{"formula": "CsKH2F4", "sg": "#97", "case": "under -1.5% of biaxial strain in the (001) plane", "xc": "HSE06@PBE", "computed widest gap near the Fermi level [eV]": 8.575, "computed gap between filled and empty levels [eV]": 8.575}
{"formula": "InGaS3", "sg": "#8", "xc": "HSE06@PBE", "computed widest gap near the Fermi level [eV]": 1.445, "computed gap between filled and empty levels [eV]": 1.445, "lab value": "InGaS3 (P61): band gap = 2.73 eV (imaging spectroscopic ellipsometry)"}
{"formula": "β-Ge3N4", "sg": "P63/m", "xc": "vdW-DF-cx", "computed widest gap near the Fermi level [eV]": 2.013, "computed gap between filled and empty levels [eV]": 2.013}
{"formula": "3C-carborundum", "xc": "PBEsol+D3", "computed widest gap near the Fermi level [eV]": 1.236, "computed gap between filled and empty levels [eV]": 1.236, "lab value": "band gap = 2.39 eV (3C, 298 K)"}
{"formula": "ordered ZnSe0.25S0.75", "sg": "#215", "xc": "HSE06@PBE", "computed widest gap near the Fermi level [eV]": 3.028, "computed gap between filled and empty levels [eV]": 3.028}
{"formula": "ordered ZnTe0.25S0.75", "sg": "#215", "case": "Te-site Sb (Sb(Te)), 1 in 4", "xc": "GGA-PBE", "computed widest gap near the Fermi level [eV]": 0.929, "computed gap between filled and empty levels [eV]": 0.000}
{"formula": "Mg2SnSiN4", "sg": "#82", "xc": "LAK", "computed widest gap near the Fermi level [eV]": 2.842, "computed gap between filled and empty levels [eV]": 2.842}
{"formula": "Si2CO6", "sg": "#5", "case": "C-site B (B(C)), 16.7% B", "xc": "HSE06+D3(BJ)-ATM", "computed widest gap near the Fermi level [eV]": 7.233, "computed gap between filled and empty levels [eV]": 0.806, "net spin moment of the cell [μB]": 1, "largest spin moment on one atom [μB]": 0.221}
{"formula": "GaAl2P3", "sg": "P3m1", "xc": "HSE06 hybrid DFT", "computed widest gap near the Fermi level [eV]": 2.258, "computed gap between filled and empty levels [eV]": 2.258}
{"formula": "H2CdGeO4", "sg": "#6", "case": "neutral vacant Cd site (Va(Cd)), 32-atom cell", "xc": "vdW-DF-cx", "computed widest gap near the Fermi level [eV]": 2.038, "computed gap between filled and empty levels [eV]": 0.000}
{"formula": "ordered Mg0.75Cd0.25F2", "sg": "#10", "case": "neutral vacant Mg site (Va(Mg)) (site 2 of 2), 24-atom cell", "xc": "HSE06 hybrid DFT", "computed widest gap near the Fermi level [eV]": 5.313, "computed gap between filled and empty levels [eV]": 0.635, "net spin moment of the cell [μB]": 2, "largest spin moment on one atom [μB]": 0.539}
{"formula": "2H-tungsten(IV) sulfide", "case": "S-site Cl (Cl(S)), under +2% of biaxial strain in the (0001) plane, 1 in 16", "xc": "DFT-LDA", "computed widest gap near the Fermi level [eV]": 0.468, "computed gap between filled and empty levels [eV]": 0.000, "lab value": "undoped WS2 (2H, P63/mmc): band gap = 1.3 eV (bulk)"}
{"formula": "InGa5N6", "sg": "#146", "case": "N-site S (S(N)) (site 2 of 4), 1 in 12", "xc": "PBE+D3(BJ)", "computed widest gap near the Fermi level [eV]": 1.087, "computed gap between filled and empty levels [eV]": 0.000}
{"formula": "Ba2LaTaO6", "sg": "#148", "case": "neutral vacant O site (Va(O)), 30-atom cell", "xc": "HSE06@PBE", "computed widest gap near the Fermi level [eV]": 3.597, "computed gap between filled and empty levels [eV]": 1.019}
{"formula": "InGa3Se2S2", "sg": "#156", "xc": "r²SCAN0", "computed widest gap near the Fermi level [eV]": 2.737, "computed gap between filled and empty levels [eV]": 2.737}
{"formula": "KH3F4", "sg": "#167", "xc": "GGA-PBE", "computed widest gap near the Fermi level [eV]": 7.322, "computed gap between filled and empty levels [eV]": 7.322}
{"formula": "Cd2Sn2GeO8", "sg": "P-1", "xc": "WC", "computed widest gap near the Fermi level [eV]": 0.734, "computed gap between filled and empty levels [eV]": 0.734}
{"formula": "ordered Ge1.5Si1.5N4", "sg": "#5", "case": "neutral interstitial O (O(i)), 28-atom cell", "xc": "GGA-PBE", "computed widest gap near the Fermi level [eV]": 2.371, "computed gap between filled and empty levels [eV]": 2.371}
{"formula": "ordered W0.75Mo0.25Te2", "sg": "#25", "xc": "r2SCAN meta-GGA", "computed widest gap near the Fermi level [eV]": 0.893, "computed gap between filled and empty levels [eV]": 0.893}
{"formula": "Hf2GeSiO8", "sg": "#119", "xc": "GGA-PBE", "computed widest gap near the Fermi level [eV]": 4.938, "computed gap between filled and empty levels [eV]": 4.938}
{"formula": "NbFeSb", "sg": "F-43m", "case": "neutral Sb-on-Fe antisite, 24-atom cell", "xc": "GGA-PBE", "computed widest gap near the Fermi level [eV]": 0.417, "computed gap between filled and empty levels [eV]": 0.000, "lab value": "undoped NbFeSb (F-43m): band gap = 0.41 eV (room-temperature FTIR reflectance)"}
{"formula": "InGa3Se3S", "sg": "#156", "case": "Ga-site Al (Al(Ga)) (next to 1 Ga and 3 S), 1 in 12", "xc": "HSE06@PBE", "computed widest gap near the Fermi level [eV]": 1.462, "computed gap between filled and empty levels [eV]": 1.462}
{"formula": "silicon(IV) oxide", "sg": "#182", "case": "Si-site Ag (Ag(Si)), 1 in 12", "xc": "PBE0@PBE", "remark": "doubtful: the cell's symmetry or starting geometry may have kept it from a lower structure", "computed widest gap near the Fermi level [eV]": 4.744, "computed gap between filled and empty levels [eV]": 1.926, "largest spin moment on one atom [μB]": 0.852, "lab value": "undoped SiO2 (amorphous): band gap = 9.3 eV (photoconductivity)"}
{"formula": "Li2GaAlO4", "sg": "#12", "xc": "B3LYP", "computed widest gap near the Fermi level [eV]": 6.996, "computed gap between filled and empty levels [eV]": 6.996}